Compound; Space group; System; Functional; Computed E_gap [eV]; experimental value
Zr2AlSi2; -; (100) film, about 8 Å thick (on the ordered crystal's own axes), with In for the outermost Al; HSE06 hybrid DFT; 0.00; -
Ir4Mg2CdSi; No. 42; -; DFT (PBEsol); 0.00; -
WCo3; Pmmn; -; DFT (PBEsol); 0.00; -
Cd3Hg5Be2S2Te8; No. 6; -; r2SCAN0; 1.31; -
MnFe5Sn2; Amm2; -; DFT (PBEsol); 0.00; -
LaCu2GaSn (1 0 0); No. 129; 10.9 Å thick film; HISS; 0.00; -
BaPdCuSb2 (1 0 0); No. 129; 7.0 Å thick film; HSE06 hybrid DFT; 0.00; -
AuAl (0001); No. 193; 9.5 Å thick film; HSEsol; 0.00; bulk AuAl (phase not stated): band gap 0 eV (metallic, no gap)
ordered Cd0.6Zn0.4Te (1 0 0); No. 119; 8.9 Å thick film; HSE06 hybrid DFT; 2.29; Cd0.6Zn0.4Te (alloy, F-43m): band gap 1.84 eV (film, 4.5 K, exciton photoluminescence plus binding energy)
TiNbIr2Co2; Amm2; -; HSE06 hybrid DFT; 0.00; -
Nb2Mo; I4/mmm; (100) surface, 8.0 Å film; r2SCAN meta-GGA; 0.00; -
Hf3VSe6Te2; No. 6; atomically thin sheet, 2-layer slab; HSE06+D3(BJ); 0.00; -
Li2BaSiTe4 (1 0 0); No. 121; 3.7 Å thick film; HSE06 hybrid DFT; 2.39; -
YNi2Ge; No. 194; -; HSEsol; 0.00; -
AgCu; Cmmm; -; TASK; 0.00; -
FeTa2S6; No. 8; -; BEEF-vdW; 1.26; -
Ge2Bi2S2Te3; No. 8; -; HSE06 hybrid DFT; 0.79; -
PuNiC2 (0 1 0); No. 38; 4.5 Å thick film; HSE03; 0.00; -
Au4CuGa (1 0 0); No. 65; 8.3 Å thick film; HISS+SOC; 0.00; -
Mg2C3 (magnesium sesquicarbide); No. 12; (1 0 0) surface plane, 4.7 Å thick film; N12-SX; 2.37; -
Li4Tl2ICl5; No. 121; -; HISS; 4.78; -
BaGa3; P63/mmc; (10-11) surface, 10.9 Å film; HISS+SOC; 0.00; -
Ir2In5 (0 0 1); No. 15; 7.6 Å thick film; HSE06 hybrid DFT; 0.00; -
La2Se3S; Imm2; -; r2SCAN meta-GGA; 1.60; -
Hf6FeAs2; P-62m; -; mBEEF; 0.00; -
K2AgVSe4 (1 0 0); No. 70; 7.3 Å thick film; HISS; 0.65; -
InAl2PSb2 (11-20); No. 156; 4.3 Å thick film; DFT-LDA; 1.60; -
TaIrCu3Ni; No. 160; -; DFT (PBEsol); 0.00; -
Cr4Ru8Be3Sn; No. 221; -; PBEsol+DMFT; 0.00; -
NdRu2Ge2 (1 0 0); No. 139; 8.4 Å thick film; vdW-DF2; 0.00; -
LiGaSTe; No. 9; -; B3LYP+SOC; 3.24; -
Ta3Pt4; I4/mmm; (110) surface, 9.5 Å film; HSE06 hybrid DFT; 0.00; -